DFT results

HSE gives YBiV₂O₈ (I4̄m2) a computed min. direct gap of 4.38 eV and a computed band gap including spin-orbit coupling of 3.90 eV. Experimentally, Bi0.5Y0.5VO4 (alloy, I41/amd) has a band gap of 2.7 eV (diffuse reflectance onset).
HSE predicts that ZnAlPSe (R3m) has a computed min. direct gap of 2.95 eV and a computed band gap including spin-orbit coupling of 2.46 eV.
HSE gives CaAs₂O₆ (P3̄1m) a computed min. direct gap of 6.01 eV.
HSE gives HgZnBe2Te4 (I-4) a computed min. direct gap of 2.21 eV and a computed band gap including spin-orbit coupling of 1.84 eV.